PBEsol run on B1 Cs1 N2 Na2 [I4/mmm] finished: lowest zone-centre optic mode frequency (negative when imaginary) = 88.40 1/cm, mean electronic dielectric constant ε_∞ = 3.764, mean κ_lat (T = 300 K) = 2.605 W m-1 K-1, 300 K lattice thermal conductivity (LTC) transverse to the c axis = 2.897 W m-1 K-1, κ_L,c(300 K) = 2.021 W m-1 K-1, average lattice thermal conductivity of the isotopically pure crystal at 300 K = 2.601 W m-1 K-1
PET-OMAD-S (machine-learned potential) run on MgTaRu2 [Fm-3m] (remark: without LO-TO splitting) finished: highest Γ-point phonon frequency = 328 1/cm
PBEsol run on Cu1 S4 V2 [Imm2], at a pressure of 20 GPa (remark: without LO-TO splitting) finished: highest Γ-point phonon frequency = 520 1/cm
evGW0@r2SCAN run on Ca1 O3 Ti1 [Imma] finished: calculated energy gap = 4.32 eV [experiment: Ca1 O3 Ti1 (Pnma): band gap 3.4 eV (ceramic, approximate)]
DSH run on N1 O1 P1 [Cc] finished: calculated minimum vertical band gap = 9.256 eV
TASK run on B20 NiSi [P213], -2.4% uniaxial strain parallel to [111] finished: calculated energy gap = 0.00 eV [experiment: unstrained NiSi (Pnma): band gap 0 eV (a metal, no gap)]
HSE06 run on Ag1 Ba1 Cu1 Ge1 Sn1 [C2], same cell size and shape as BaAuAgSnGe finished: electronic density of states near the Fermi level (within about 0.2 eV) = 0.329 states/eV per atom
r²SCAN run on Co2 Ga3 Nb3 [P-62m] finished: magnetic moment = 0.27 Bohr magnetons per atom
r²SCAN run on Li6 O1 Te2 [Fm-3m] finished: volume = 17.5 A^3/atom
r2SCAN-L run on Cu2 Rb1 S4 V1 [Ama2], applied [100]–[010] shear of +6.75% finished: calculated minimum vertical band gap = 1.314 eV [experiment: unstrained Cu2 Rb1 S4 V1 (Ama2): band gap 1.45 eV (optical measurement)]
PBEsol run on CaMg2As2 [P-3m1] finished: volume = 22.9 A^3/atom [experiment: volume 23.26 Å³/atom (diffraction)]
PET-OMat-S (machine-learned potential) run on HfNbC [Fmmm] finished: Hill-averaged shear modulus G_H = 112.8 GPa, isotropic Young's modulus in the Voigt–Reuss–Hill (VRH) scheme = 288.1 GPa, Poisson's ratio ν_H in the Hill approximation = 0.277, longitudinal sound speed in the polycrystalline material = 5.700 km/s, shear sound speed (polycrystalline) = 3.167 km/s, Debye temperature (elastic) = 436.3 K
HSE06 run on body-centered cubic V, -1.5% uniaxial strain parallel to [111] (remark: doubtful: the average over energy may be far from the value at the Fermi level itself, and can even change the other way) finished: electronic density of states near the Fermi level (within about 0.2 eV) = 1.309 states/eV per atom
HSE06 run on Al2 As2 In1 Sb1 [Pm], same cell size and shape as GaAl2As2Sb finished: mean nearest-neighbour (NN) spacing = 2.485 angstrom, average distance from the In site to its 4 nearest neighbors = 2.650 angstrom
HSE06 run on Fe1 Rh4 [I4/m] (remark: not the ground state) finished: calculated energy gap = 0.00 eV
r2SCAN-L run on As6 B2 Ga1 In3 [P3m1] finished: E_f = 0.02 eV/atom
WC run on FeNi2Ge [Fm-3m] finished: electronic density of states near the Fermi level (within about 0.2 eV) = 0.800 states/eV per atom, ⟨v_F⟩ = 3.416 10⁵ m/s, spin polarisation in the vicinity of the Fermi level = -40.89 %, maximum local spin moment = 2.738 μ_B
PET-OMat-S+D3(BJ) (machine-learned potential) run on brookite TiO2 [Pbca], -1.6% uniaxial strain along [001] finished: elastic strain energy = 1.749 meV atom⁻¹, uniaxial stress σ (positive in tension) = -3.162 GPa
PBEsol run on NiCu2In4 [R-3m], +3% biaxial strain in the (0001) plane (remark: without LO-TO splitting) finished: highest Γ-point phonon frequency = 255 1/cm
r²SCAN run on L12 Ni3Ge finished: lattice constant a = 3.533 angstrom, mass per unit volume = 9.368 g cm⁻³, mean nearest-neighbour (NN) spacing = 2.498 angstrom, average distance d_avg from Ge to the 12 nearest atoms = 2.498 angstrom [experiment: a = 3.57 Å (ordered Cu3Au type)]
PBEsol+U run on delafossite LaCuO2 [R-3m], biaxially strained by +1.2% in the (0001) plane finished: lowest zone-centre optic mode frequency (negative when imaginary) = 114.2 1/cm
HSE06 run on Sc2 Si1 Te1 [R-3m], biaxially strained by -1% in the (10-10) plane finished: calculated energy gap = 0.00 eV
HSE06 run on MgZn3S2Se2 [Cmm2] finished: calculated minimum vertical band gap = 2.938 eV
r²SCAN run on Pt1 Ta1 [Pmma] finished: lattice constant a = 4.646 angstrom, cell parameter along the b axis = 2.788 angstrom, lattice constant c = 5.000 angstrom, mass per unit volume = 19.28 g cm⁻³, mean nearest-neighbour (NN) spacing = 2.788 angstrom, distance from tantalum to the closest atom in its first coordination shell = 2.788 angstrom